DFT results

formula	space group	case	functional	remark	result	lab value
Sb₂SnSe₅	P1	-	rVV10	without LO-TO splitting	highest zone-center phonon frequency 224 cm⁻¹	-
Ti₂Au₄Ni₂B (titanium gold nickel boride)	I4/mmm	-	r²SCAN+rVV10	-	theoretical band gap 0.0 eV	-
Sc6Ag4AlIn	I4/mmm	on the lattice of Sc6Cu4AlIn	r2SCAN meta-GGA	-	mean distance to the nearest neighbour 2.853 Å; mean distance from the Ag site to its 8 nearest neighbours 2.859 Å	-
LiH₂N	P-42₁m	-	HSE06+D3(BJ)	-	theoretical band gap 5.5 eV	-
Sc-Zr-Ag compound Sc₂ZrAg₃	P4/mmm	-	MACE-MPA-0 (machine-learned potential)	-	lowest optical phonon at the zone centre (negative if imaginary) 70.73 cm⁻¹	-
K4IClBr2	I-4	+2.25% biaxial strain in the (001) plane, other dimensions held	DFT (PBEsol)	-	lowest optical phonon at the zone centre (negative if imaginary) 36.35 cm⁻¹; mean electronic relative permittivity 2.082; long-wavelength refractive index (mean over directions) 1.443; birefringence (extraordinary less ordinary index) -0.004	-
FeIrRhGe (iron iridium rhodium germanide)	F-43m	-	MS-PBEl	-	density of states within about 0.2 eV of the Fermi level 0.982 states/eV per atom; mean Fermi velocity 2.097 10⁵ m/s; spin polarisation near the Fermi level -68.48 %; largest spin moment on one atom 3.109 μB	-
ScSbO4	Cmmm	-	DFT (PBEsol)	-	transverse speed of sound in a polycrystal 4.155 km/s; elastic Debye temperature 604.2 K	-
SnSi3Ge6	Cm	-	r2SCAN meta-GGA	without LO-TO splitting	highest zone-center phonon frequency 400 cm⁻¹	-
RbCdIrBr₄Cl₂	C2	+3.6% biaxial strain parallel to (100)	MACE-MPA-0+D3(BJ) (machine-learned potential)	-	volume 33 Å³ per atom	-
Mg-Ga-Al compound Mg₂GaAl₂	P2/m	-	vdW-DF-cx	doubtful: it includes the strain energy of another functional's geometry	formation energy 0.0 eV per atom	-
Al₂AsSb	Pmn2₁	at p = 6 GPa	r2SCAN meta-GGA	-	lattice constant a 4.071 Å; lattice constant b 7.062 Å; lattice constant c 6.693 Å; density 4.326 g/cm³; mean distance to the nearest neighbour 2.451 Å; shortest distance from Sb to its first shell of neighbours 2.568 Å	-
CaClI	C2/m	uniaxially strained by +3% along [001]	G0W0+BSE	-	binding energy of the lowest direct exciton 1.072 eV; refractive index at 589 nm with excitons 1.859	-
Sc₆Sn₂N (scandium tin nitride)	Fm-3m	-	PET-OMAD-S (machine-learned potential)	-	longitudinal speed of sound in a polycrystal 5.353 km/s; transverse speed of sound in a polycrystal 3.027 km/s; elastic Debye temperature 373.3 K	-
MgCdIn₄O₈ (magnesium cadmium indium oxide)	F-43m	-	DFT-LDA	-	theoretical band gap 1.4 eV	-
AuCdAlS₃ (gold cadmium aluminum sulfide)	Cm	-	TASK	-	theoretical smallest direct gap 1.712 eV	-
Au-Cu compound Au₃Cu₅	Cmmm	-	MACE-MPA-0 (machine-learned potential)	-	lowest optical phonon at the zone centre (negative if imaginary) 58.20 cm⁻¹	-
LaPdGe₂Si	I4mm	-	r²SCAN+SOC	-	theoretical band gap 0.0 eV	-
Sc₂SeS	P6₃/mmc	-	PET-OMat-S (machine-learned potential)	-	shear modulus (Hill average) 52.07 GPa; Young's modulus (Hill average) 131.2 GPa; energy relative to the R3m structure -33.94 meV/atom; Poisson's ratio (Hill average) 0.260; longitudinal speed of sound in a polycrystal 6.077 km/s; transverse speed of sound in a polycrystal 3.459 km/s	-
TaRu₂Si (tantalum ruthenium silicide)	P4/mmm	in the WRu₂Si lattice	DFT (PBEsol)	-	theoretical band gap 0.0 eV	-
SrPtO3	Cmcm	-	MACE-MPA-0 (machine-learned potential)	-	formation energy -1.7 eV per atom	-
MgCdAl₄O₈ (magnesium cadmium aluminum oxide)	F-43m	-	DFT (PBEsol)	-	static dielectric constant 9	-
LaIn2Ge2	P-3m1	-	MACE-MPA-0 (machine-learned potential)	-	elastic constant C44 15.85 GPa; Poisson's ratio (Hill average) 0.346; longitudinal speed of sound in a polycrystal 3.516 km/s; transverse speed of sound in a polycrystal 1.708 km/s; elastic Debye temperature 192.6 K	-
CaMg₂CdO₄ (calcium magnesium cadmium oxide)	Cmmm	-	r2SCAN meta-GGA	-	static dielectric constant 36	-
K₂TaSCl₅	I4mm	in the Rb₂TaSCl₅ lattice	HSE06 hybrid DFT	-	theoretical band gap 3.4 eV	-
rock-salt lead monoselenide	Fm-3m	-	SCAN	-	volume 29 Å³ per atom	volume 28.45 Å³/atom (120 K, diffraction)
WTi₃N₄ (tungsten titanium nitride)	Cmm2	-	DFT (PBEsol)	-	resistivity at 300 K 44 μΩ cm	-
TiSi₃C₄	P3m1	-	DFT (PBEsol)	-	mean electron effective mass 1.03 electron masses	-
TiNb2Si2	P4/mbm	-	r²SCAN-L	-	formation energy -0.7 eV per atom	-
CuAlS2	C2	-	PET-OMAD-S (machine-learned potential)	-	formation energy -0.7 eV per atom	-
BaO (baria)	P6₃/m	-	DFT-LDA	-	theoretical smallest direct gap 1.384 eV	BaO (NaCl type, Fm-3m): smallest direct gap 3.98 eV (single crystal, 2 K, direct gap at X point)
FeB-type titanium monosilicide	-	-	DFT (PBEsol)	-	lowest optical phonon at the zone centre (negative if imaginary) 171.0 cm⁻¹	-